When AlIn3As4 (P-43m) is calculated with DFT-PBEsol, the lattice parameter a is 5.982 angstrom, the D_calc is 5.207 g/cm3, the mean nearest-neighbor separation is 2.537 angstrom and the average distance from As to its 4 nearest neighbors is 2.592 angstrom.
When Sb substituting for Si in C54 TiSi2 (Fddd) (under +2.4% of biaxial strain in the (001) plane, 6.25% Sb) is calculated with DFT-PBE, the DOS within ~0.4 eV of EF is 0.342 states/eV per atom.
We ran DFT-PBEsol on Ga4PSb3 (Cm) and found that its volume is 26.2 Å³/atom.
When the (010) surface of Ta2O5 (Pmmn) (19.5 Å film) is calculated with SevenNet-l3i5 (machine-learned potential), the γ_surf is 0.66 J m-2.
When a 2D form of GaIn4AlSe6 is calculated with MACE-MPA-0+D3(BJ) (machine-learned potential) (remark: doubtful: the cell and its end members may not have kept one structure), the mixing energy relative to isostructural In5GaSe6 and Al5GaSe6 sheets is 2.091 meV atom⁻¹.
We ran DFT-PBE on MgCd2ZnO4 (Pmmm) and found that its DOS within ~0.4 eV of EF is 0.020 states/eV per atom.
Experimentally, undoped Mo0.5W0.5S2 (alloy, P63/mmc) has a band gap of 1.4 eV (photoluminescence at ambient conditions). When Mo-site Sb (Sb_Mo) in ordered Mo0.5W0.5S2 (P-6m2, hexagonal) (1 in 4) is calculated with DFT (LDA), the theoretical largest Eg near the Fermi energy is 0.450 eV and the theoretical E_gap (HOMO-LUMO) is 0.000 eV.
We ran rSCAN on the (11-20) surface of Ge2SiC (R3m, rhombohedral) (7.1 Å film) and found that its DOS within ~0.2 eV of EF is 0.173 states/eV per atom.